Computed values

Calculations on hexagonal Ag$_3$Sn (P$\bar{6}$m2) (at 5 gigapascals) with r2SCAN yield a mean atomic volume of 18.5 A^3/atom. Measurements on Ag3Sn (Pmmn) at ambient pressure find a volume of 18.49 Å³/atom (diffraction).
With LDA, we obtain for Ga (Cmce) (-1% uniaxial strain along [010]) a minimum optical phonon frequency ω$_{min}$ at the Γ point (imaginary modes negative) of 60.36 cm^-1.
With rigid-ion Morse (force field), we obtain for Zn2SnGeO6 (R3) (+1.5% biaxial strain in the (10-10) plane) a mean atomic volume of 10.4 A^3/atom.
With PBEsol, we obtain for cubic CaB$_6$ (Pm$\bar{3}$m) (remark: without LO-TO splitting) a maximum zone-center phonon frequency (no LO-TO splitting) of 1302 cm^-1. In the lab, CaB6 (Pm-3m) shows a highest zone-centre phonon of 1291 cm⁻¹ (13 K, Raman scattering).
Calculations on O-form P$_2$O$_5$ with HSE06@PBE yield a computed E$_{gap}$ of 7.85 eV. As measured, P2O5 (amorphous) has an optical gap of 8.6 eV (UV absorption edge).
With r2SCAN, we obtain for monoclinic ZnCdSSe (Pm) (uniaxial [010] strain of -1%) a computed E$_{gap}$ of 1.36 eV. Experiment gives Cd0.5Zn0.5S0.5Se0.5 (wurtzite, P63mc) a band gap of 2.43 eV (film, 300 K, optical transmission).
Calculations on tetragonal Co$_3$Cu (I4/mmm) with PBE yield a net spin moment of 1.27 Bohr magnetons per atom.
Calculations on hexagonal CoCu (P6$_3$/mmc) with LDA yield a computed E$_{gap}$ of 0.00 eV.
With SevenNet-l3i5 (machine-learned potential), we obtain for rhombohedral SnGeS$_2$ (R$\bar{3}$m) a K$_0$ of 59 GPa.
With PBE, we obtain for hexagonal Mn$_3$Fe$_3$GaBi (P$\bar{6}$m2) (uniaxial [0001] strain of -1%) an average DOS within approximately ±0.2 eV of the Fermi level of 0.838 states/eV per atom, a spin polarization around the Fermi energy of 15.64 %, a maximum local spin moment of 2.017 μB, an energy relative to the unstrained structure of 0.698 meV atom⁻¹ and an applied uniaxial stress (σ > 0 for tension) of -2.070 GPa.
Calculations on As2CoAlO6 (Pmm2) with rev-vdW-DF2 yield a mean atomic volume of 11.6 A^3/atom.
With r2SCAN, we obtain for cubic LaH$_2$ (uniaxial [001] strain of +1.5%) a mean atomic volume of 15.2 A^3/atom. In the lab, unstrained LaH2 (Fm-3m) shows a volume of 15.17 Å³/atom (diffraction).
With PBEsol, we obtain for tetragonal CaMnBi$_2$ (I$\bar{4}$m2) (uniaxial [100] strain of +1.5%) a net spin moment of 0.00 Bohr magnetons per atom.
Calculations on tetragonal MnFeCo (I4mm) (uniaxial [100] strain of +1%) with MEAM (force field) yield a mean atomic volume of 11.6 A^3/atom.
With PBE+D3(BJ), we obtain for trigonal TaMoS$_3$Se (P$\bar{3}$m1) (uniaxial [11$\bar{2}$0] strain of -1.2%) a mean atomic volume of 18.5 A^3/atom.
Calculations on NiPtAgAl (P4mm) with SevenNet-l3i5 (machine-learned potential) (remark: doubtful: it relaxed to a cell whose proportions differ from the given one's by over 8%; without LO-TO splitting) yield a maximum zone-center phonon frequency (no LO-TO splitting) of 315 cm^-1.
With PBE+U, we obtain for Zn6WO8 (Fm-3m) (remark: without LO-TO splitting) a maximum zone-center phonon frequency (no LO-TO splitting) of 586 cm^-1.
With PBEsol, we obtain for tetragonal KAuRe$_2$O$_8$ (I$\bar{4}$) (remark: without LO-TO splitting) a maximum zone-center phonon frequency (no LO-TO splitting) of 962 cm^-1.
With revPBE, we obtain for trigonal Zn$_2$SeTe (P3m1) a minimum optical phonon frequency ω$_{min}$ at the Γ point (imaginary modes negative) of 46.35 cm^-1.
With LDA, we obtain for cubic MnPtSb (P$\bar{4}$3m) (remark: doubtful) an average DOS within approximately ±0.4 eV of the Fermi level of 0.609 states/eV per atom.
Calculations on hexagonal B$_2$NP (P$\bar{6}$m2) with LDA yield a ΔE$_f$ of 0.11 eV atom⁻¹.
Calculations on tetragonal PbVO$_2$Se (P4/mmm) with PBEsol (remark: doubtful) yield a maximum local spin moment of 0.884 μB.
Calculations on orthorhombic AuPdIn$_8$ (C222) with PBEsol yield a ΔE$_f$ of -0.16 eV atom⁻¹.
With PBE+D3(BJ), we obtain for hexagonal MoReS$_2$Se$_2$ (P$\bar{6}$m2) a mean atomic volume of 17.9 A^3/atom.
Calculations on MgGaAlSe4 (I-4) (at 1 GPa) with r2SCAN yield a mean atomic volume of 25.0 A^3/atom.
With r2SCAN, we obtain for monoclinic Nb$_3$Ni$_3$SnGeSi$_2$ (Pm) an average DOS within approximately ±0.2 eV of the Fermi level of 0.532 states/eV per atom.
With rev-vdW-DF2, we obtain for α-SnO (P4/nmm) a density ρ of 6.243 g/cm^3, a mean NN distance of 2.246 Å, a unit-cell parameter a of 3.846 Å, a c-axis lattice parameter of 4.845 Å and a shortest Sn nearest-neighbor distance of 2.246 Å. Measurements on it find a density of 6.446 g/cm³ (tetragonal, 273 K) and a = 3.802, c = 4.836 Å (litharge type (B10), 299 K).
Calculations on rocksalt GdBi (-0.8% (111) biaxial strain) with LDA yield a net spin moment of 3.52 Bohr magnetons per atom.
With PBEsol, we obtain for orthorhombic Pb$_2$HfTiO$_6$ (Amm2) (remark: doubtful) a c-axis lattice parameter of 8.303 Å.
With HSEsol, we obtain for Sn9Si3O16 (C222) a computed minimum direct band gap of 1.951 eV.
With LAK, we obtain for L12 Pt$_3$Zn (Pm$\bar{3}$m) a mean atomic volume of 15.4 A^3/atom. Experiment gives it a volume of 14.75 Å³/atom (diffraction).
Calculations on cubic GeTe (Fm-3m) with WC yield a mean atomic volume of 25.7 A^3/atom. When GeTe (Fm-3m) is measured, the volume is 27.16 Å³/atom (diffraction).